| compound | symmetry | system | measured | functional | remark | result |
|---|---|---|---|---|---|---|
| Si4Ge3C | P-43m | In substituting for Si, 1 in 16 | - | AM05 | doubtful: it includes the strain energy of another functional's geometry | substitution energy E_sub 0.71 eV |
| WMo2S6 | - | neutral W-site vacancy (V_W) in a sheet, pure-element reservoirs, 36-atom supercell | - | DFT-LDA | doubtful: it includes the strain energy of another functional's geometry | formation enthalpy 7.52 eV |
| MoTaS2Se2 | P-6m2 | As substituting for S, 1 in 8 | - | PBE+D3(BJ) | - | N(E) within ~0.4 eV of EF 0.414 states/eV per atom |
| rhombohedral GeSi3C3Sn | R3m | (11-20) face, 6.7 Å thick film | - | r²SCAN | doubtful: it includes the strain energy of another functional's geometry | surface formation energy 1.09 J m-2 |
| GeSe2 | - | atomically thin sheet | - | r²SCAN | - | theoretical max. energy gap near EF 0.901 eV; theoretical HOMO-LUMO gap 0.901 eV |
| hexagonal FeSe | - | - | - | DFT-LDA | - | magnetic moment per atom 1.05 μB per atom |
| MnP-type NiSi | Pnma | (100) surface, 7.7 Å film | - | r2SCAN+rVV10 | - | N(E) within ~0.2 eV of EF 0.514 states/eV per atom |
| monoclinic Al2CS | Cm | neutral Al-site vacancy (V_Al) (3-fold site), -1.6% biaxial strain in the (11-20) plane of the ordered structure, 32-atom supercell, referenced to the pure elements | - | PBE+D3(BJ) | doubtful: it includes the strain energy of another functional's geometry | formation enthalpy 6.08 eV |
| orthorhombic FeCoPt | Imm2 | (1 0 0) face, 5.3 Å thick film | - | RPBE | - | magnetic moment per atom 1.75 μB per atom |
| MgZnTe2 | P3m1 | (11-20) surface, 4.4 Å film | - | HSE06@PBE | - | EA 2.72 eV |
| monoclinic Ba3SrMg2P3Cl3 | Cm | - | - | SevenNet-0 (machine-learned potential) | - | atomic volume 31.8 Å³ per atom |
| trigonal CaGaGeH | P3m1 | (11-20) face, 4.2 Å thick film | - | LAK | - | EA 3.45 eV |
| trigonal Cd2HgS3 | P3m1 | neutral S-site vacancy (V_S) (site 4 of 6), pure-element reservoirs, 36-atom supercell | - | GGA-PBEsol | - | formation enthalpy 2.10 eV |
| rhombohedral InGaO3 | R32 | - | InGaO3 (β-Ga2O3 type, C2/m): band gap = 3.3 eV (approximate) | HSE | - | theoretical band gap Eg 3.29 eV |
| rhombohedral Ca2PI | R-3m | (11-20) face, 17.2 Å thick film | - | PBE0@PBE | - | ionization potential (IP) 4.67 eV |
| orthorhombic Ti2WSi6 | C222 | - | - | GGA-PBEsol | - | a-axis lattice constant 4.674 Å; lattice parameter b 8.086 Å; length of lattice vector c 6.471 Å |
| PtS2 | P-3m1 | sheet, 2 layers | - | PBE+D3(BJ) | - | ionization potential (IP) 5.51 eV |
| 2H-WSSe | P6_3mc | atomically thin sheet, 1-layer | - | r²SCAN | doubtful | EA 4.16 eV |
| B1 TaC | - | - | bulk modulus = 344 GPa (room-temperature experiment of Brown et al. 1966) | GGA-PBE | - | K0 325 GPa |
| rhombohedral PtTe | R-3m | (11-20) face, 6.0 Å thick film | - | GGA-PBEsol | - | surface formation energy 1.12 J m-2 |
| hcp Re | P63/mmc | - | volume = 14.71 Å³/atom (diffraction) | GGA-PBE | - | atomic volume 14.9 Å³ per atom |
| trigonal TaW3S4Se4 | P3m1 | neutral S antisite on the W site (S_W) (site 3 of 3), 36-atom simulation cell | - | PBE+D3(BJ) | - | average nearest-neighbor outward relaxation at the defect site 0.067 Å; largest host-atom relaxation distance 0.141 Å |
| orthorhombic SiGe | Pmma | - | - | GGA-PBE | - | a-axis lattice constant 3.963 Å; lattice parameter b 3.973 Å; length of lattice vector c 5.609 Å; ρ 3.787 g/cc; avg. NN distance rNN 2.410 Å; shortest distance between non-H atoms 2.389 Å |
| MoRuNi | C2/m | (001) surface, 12.0 Å film | - | GGA-PBEsol | - | surface formation energy 3.26 J m-2 |